DFT results

HfTaS2Se2, titanium at the hafnium position in a sheet, substitution level 1/6; HSE; calculated maximum gap around the Fermi energy: 0.223 eV; calculated HOMO-LUMO energy gap ΔE_HL: 0.223 eV
copper indium telluride (space group I-42d), thallium at the indium position, substitution level 1/10; HLE16; calculated maximum gap around the Fermi energy: 0.666 eV; calculated HOMO-LUMO energy gap ΔE_HL: 0.666 eV; vs experiment: undoped CuInTe2 (I-42d): band gap 0.96 eV (approximate)
Zn3SbI3 (space group Pm), arsenic at the antimony position, substitution level 1/4; HSE12; calculated maximum gap around the Fermi energy: 2.239 eV; calculated HOMO-LUMO energy gap ΔE_HL: 2.239 eV
2H beta-gallium selenide, sodium at the selenium position, substitution level 1/16; HSE06+D3(BJ) (remark: doubtful); calculated maximum gap around the Fermi energy: 0.540 eV; total spin magnetic moment of the cell: 0.500 μ_B; max. atomic spin moment m_s: 0.051 μ_B; vs experiment: undoped GaSe (P63/mmc): band gap 2.0 eV
BaCrP2O7 (space group P-1), neutral missing oxygen atom (site 6 of 7), 44-atom host supercell; r²SCAN; calculated maximum gap around the Fermi energy: 1.474 eV; calculated HOMO-LUMO energy gap ΔE_HL: 1.474 eV
BeHg3Zn2Te6 (space group Cm), chlorine at the tellurium position (next to 1 Hg and 3 Zn), substitution level 1/18; r²SCAN; calculated maximum gap around the Fermi energy: 0.533 eV; calculated HOMO-LUMO energy gap ΔE_HL: 0.000 eV
ordered Rb2S0.5Se0.5 (space group P4/mmm), neutral sulfur-on-selenium antisite defect, 48-atom host supercell; DD-r2SCANH; calculated maximum gap around the Fermi energy: 4.043 eV; calculated HOMO-LUMO energy gap ΔE_HL: 4.043 eV
perovskite lanthanum yttrium oxide, lutetium at the lanthanum position, substitution level 1/8; HSE; calculated maximum gap around the Fermi energy: 6.309 eV; calculated HOMO-LUMO energy gap ΔE_HL: 6.309 eV
magnesium metasilicate (space group Imm2); DD-RSH-CAM; calculated maximum gap around the Fermi energy: 8.520 eV; calculated HOMO-LUMO energy gap ΔE_HL: 8.520 eV; vs experiment: MgSiO3 (enstatite, Pbca): band gap 8.8 eV (300 K, normal-incidence specular reflectance)
Ba3W2O9 (space group R-3c), lutetium at the barium position, substitution level 1/6; DSH; calculated maximum gap around the Fermi energy: 4.340 eV; calculated HOMO-LUMO energy gap ΔE_HL: 1.642 eV; total spin magnetic moment of the cell: 1 μ_B; max. atomic spin moment m_s: 0.383 μ_B
ZnSeO3 (space group Pnma), Cd substituting for Zn, 1 in 8; GGA-PBEsol; calculated maximum gap around the Fermi energy: 3.471 eV; calculated HOMO-LUMO energy gap ΔE_HL: 3.471 eV
InGa3Al3N7 (space group R3m); GGA-PBEsol; calculated maximum gap around the Fermi energy: 1.084 eV; calculated HOMO-LUMO energy gap ΔE_HL: 1.084 eV